Calculated properties

compound & space group & case & theory & remark & result & experiment \\
\hline
Hg$_{2}$InNbF$_{6}$ & No. 166 & - & r²SCAN+rVV10 & - & volume 18.6 Å³/atom & - \\
Pb$_{2}$HfS$_{4}$ & No. 64 & - & r²SCAN, of the electrons alone, at long wavelengths & - & birefringence 0.196; refractive index 3.134 & - \\
Ca$_{2}$In$_{3}$I$_{7}$ & No. 71 & - & r2SCAN meta-GGA & - & electrons' least distance to the next band, among the states near their edge 0.72 eV; holes' least distance to the next band, among the states near their edge 0.67 eV; mean hole mass within the layers in r2SCAN 0.40 mₑ & - \\
Pb$_{2}$(BO$_{3}$)Br & No. 150 & - & r²SCAN+rVV10 & - & formation energy -1.79 eV/atom & - \\
MgCdBr$_{4}$ & No. 166 & - & HSE06 hybrid DFT & - & calculated band gap 4.45 eV & - \\
CuIn$_{3}$Ir$_{2}$S$_{8}$ & No. 44 & - & r2SCAN meta-GGA & - & static dielectric constant 15.6 & - \\
ZnGa3TiN5 & C2221 & temperature: 300 & Boltzmann equation in r²SCAN & - & mean lattice thermal conductivity at 300 K by the Boltzmann equation in r2SCAN 57.09 W/(m K); lattice thermal conductivity in r2SCAN at 300 K in the worst direction 48.20 W/(m K); ratio of the best direction's lattice thermal conductivity to the worst's at 300 K by the Boltzmann equation in r2SCAN 1.30; mean width of the phonons, as a share of their frequency, at 300 K by the Boltzmann equation in r2SCAN 0.5 % & - \\
PtTe2Br6 & P-1 & - & HSE06 hybrid DFT & - & calculated band gap 2.11 eV & - \\
Li$_{2}$MgBi & No. 216 & - & r2SCAN meta-GGA & the magnetic order is undecided & largest atomic moment 0.19 μB; magnetisation 0.10 T; size of the spin polarisation at Fermi level 14 %; lead of parallel spins over the best other order 15 meV per magnetic atom & - \\
SnTa2O6 & C2/c & - & r2SCAN meta-GGA & - & volume 13.0 Å³/atom & SnTa2O6 (Cc): volume = 12.85 Å³/atom (diffraction) \\
LaPtSb & No. 186 & - & r2SCAN meta-GGA & - & logarithmic mean energy of the phonons that couple in r2SCAN 7.6 meV; product of λ and the phonons' mean square energy 23 meV² & - \\
GeP2 & Pbam & - & r2SCAN meta-GGA & - & calculated band gap 1.31 eV & - \\
LuTeCl & No. 59 & - & DD-r²SCANH with spin-orbit coupling & - & excess of the least direct gap over the band gap by DD-r2SCANH 0.31 eV & - \\
Zr2ZnAl3 & R-3m & - & r2SCAN meta-GGA & - & density 5.27 g/cm³; energy above competing phases -20 meV/atom; cohesive energy 4.52 eV/atom; states at Fermi level 0.42 per eV per atom & - \\
3R-copper scandium oxide & - & - & HSE06 hybrid DFT & - & calculated least direct gap 3.68 eV; density 4.56 g/cm³; energy above competing phases -13 meV/atom & optical gap = 3.88 eV (3-layer polytype, powder, UV-vis absorption spectra) \\
YGaI & No. 164 & - & HSE06 hybrid DFT & - & calculated band gap 0.00 eV & - \\
SrCaZr$_{2}$O$_{6}$ & No. 31 & - & r2SCAN meta-GGA & - & formation energy -3.58 eV/atom & - \\
LaPd$_{2}$Ga$_{3}$ & No. 191 & - & linear response in PBEsol & - & electron-phonon coupling λ 0.53 & - \\
Ag2CdTeI2 & Imm2 & - & r²SCAN+rVV10 & - & volume 34.8 Å³/atom & - \\
CaPtP & No. 187 & - & r2SCAN meta-GGA & - & width of the hyperbolic range of photon energy 0.84 eV; chroma C* 12; lightness L* 79; redness a* 0.00; yellowness b* 12; least plasma energy over polarisations 2.30 eV & - \\
LiAg2IBr2 & I-4m2 & - & r2SCAN meta-GGA & - & electronic permittivity by r2SCAN 3.82 & - \\
CaCuI$_{3}$ & No. 12 & - & DD-r²SCANH with spin-orbit coupling & - & calculated band gap 4.18 eV & - \\
Cs$_{2}$Zn$_{10}$P$_{3}$I$_{13}$ & No. 8 & - & r²SCAN+rVV10 & - & volume 33.0 Å³/atom & - \\
CaPb$_{2}$F$_{6}$ & No. 71 & - & HSE06 hybrid DFT & - & calculated least direct gap 6.17 eV & - \\
Cu2GaAlS4 & I-4 & temperature: 300 & Boltzmann equation in PET-MAD (on a structure that the potential relaxed and DFT didn't) & - & free path beyond which half of the heat is carried at 300 K by the Boltzmann equation in a learned potential 193.9 nm & - \\
NaSbI4 & C2/m & - & r2SCAN meta-GGA & - & mean electron mass within the layers in r2SCAN 0.32 mₑ & - \\
gold(I) chloride & No. 141 & start: r²SCAN & GW (G0W0@r²SCAN) & - & calculated band gap 2.76 eV & - \\
beta-MoGe2 & I4/mmm & - & r2SCAN meta-GGA & - & plasma energy in r2SCAN 2.16 eV; resistivity at 300 K of a square wire 8 nm wide in r2SCAN 38.9 μΩ cm; phonon-limited resistivity at 77 K by Ziman's formula in r2SCAN 2.88 μΩ cm; rise of the phonon-limited resistivity with temperature at 300 K in r2SCAN 0.38 % per K; Drude lifetime of the electrons at 300 K in r2SCAN 39.2 fs; ratio of the highest to the lowest resistivity by direction in r2SCAN 1.66 & - \\
Li$_{2}$SeO$_{4}$·H$_{2}$O & No. 4 & - & r2SCAN meta-GGA & - & electronic permittivity 2.35; lowest optical vibration at Γ 75 cm⁻¹; highest vibration at Γ, with the longitudinal shift 3675 cm⁻¹ & - \\
germanium nitride & No. 220 & - & DFT (PBEsol) & - & formation energy -0.11 eV/atom & Ge3N4 (phase not stated): formation enthalpy = -65.3 kJ/mol, or -0.0967 eV/atom (298 K) \\
TaSeS & No. 156 & - & vdW-DF3-opt2 & - & volume 20.2 Å³/atom & - \\
Ca2Cd5Si & P4/mmm & - & DFT (PBEsol) & - & volume 22.4 Å³/atom & - \\